ThAs (Fm-3m): theory against experiment

Bulk modulus: lab: 118 GPa (high-pressure X-ray diffraction) | calculated: DFT-LDA 114 GPa; r2SCAN+rVV10 109 GPa; r2SCAN meta-GGA 106 GPa
Volume: lab: 26.62 Å³/atom (diffraction) | calculated: PET-MAD-S 1.6 (machine-learned potential) 27.24 Å³/atom; SCAN 26.87 Å³/atom; r2SCAN meta-GGA 27.16 Å³/atom; DFT (PBE) 27.14 Å³/atom; DFT-LDA 25.83 Å³/atom; DFT (PBEsol) 26.26 Å³/atom; rev-vdW-DF2 26.87 Å³/atom; r2SCAN+rVV10 26.9 Å³/atom
Lattice constant a: lab: 5.97 Å (rock-salt) | calculated: r2SCAN meta-GGA 6.013 Å